Task: estimate the HISS result for CuNiO₂ (I4₁22, No. 98).
Answer: D(E) averaged from about 0.2 eV below to about 0.2 eV above EF 0.376 states/eV per atom

Q: What does LAK give for CaFeSb₂O₆ (R3, No. 146)?
A: The magnetization M is 0.40 μ_B/atom.

Q: What does r2SCAN give for Ag₄SiCS₆ (Pm, No. 6)?
A: The formation energy per atom is -0.14 eV/atom.

Task: estimate the HSE06 result for YIn₃C₃ (P6₃/mmc, No. 194).
Answer: average electron effective mass 0.12 m_e

Q: What does PET-MAD-S 1.6+D3(BJ) (machine-learned potential) give for W₂TiS₅Te (Cm, No. 8)?
A: The VRH shear modulus G is 24.59 GPa, the E_VRH is 61.67 GPa and the polycrystalline Poisson's ratio ν (Hill average) is 0.254.

Q: What does PBEsol give for Ti₃MoRu₃Co (P4mm, No. 99)?
A: The mean atomic volume is 13.9 Å³/atom.

Task: estimate the BEEF-vdW result for Sc₂GaF₉ (P3̄m1, No. 164) (-3.6% axial strain along [0001] at fixed cross-section) (remark: doubtful).
Answer: average electron effective mass 4.27 m_e

Q: What does PBEsol+D3 give for KPH (P1, No. 1)?
A: The calculated minimum direct energy gap is 1.827 eV.

Q: What does OFR2 give for Sc₂SnO (P6₃/mmc, No. 194)?
A: The formation energy per atom is -1.78 eV/atom.

Q: What does PBEsol give for ZrScNi7 (Cm)?
A: The D(E) averaged from about 0.2 eV below to about 0.2 eV above EF is 0.886 states/eV per atom.

Task: estimate the r2SCAN result for PuRh₃ (Pm3̄m, No. 221).
Answer: mean atomic volume 15.6 Å³/atom
Experimentally, it has a volume of 16.51 Å³/atom (diffraction).

Task: estimate the PET-OMAD-S (machine-learned potential) result for V₂MoO₈ (Cmm2, No. 35).
Answer: mean atomic volume 13.0 Å³/atom
In experiments on it, the volume is 13.18 Å³/atom (diffraction).

Task: estimate the r2SCAN+D3(BJ) result for C₇H₃F₂P (P2₁/m, No. 11).
Answer: formation energy per atom -0.17 eV/atom

Task: estimate the N12 result for Ti4Pd2Si3Ge (Amm2).
Answer: D(E) averaged from about 0.2 eV below to about 0.2 eV above EF 0.563 states/eV per atom

Q: What does PBEsol give for Sb₃AsS₃ (P2₁/m, No. 11)?
A: The calculated E_gap is 0.00 eV.

Q: What does LDA give for Sc₂AsTe (R3̄m, No. 166)?
A: The mean atomic volume is 21.4 Å³/atom.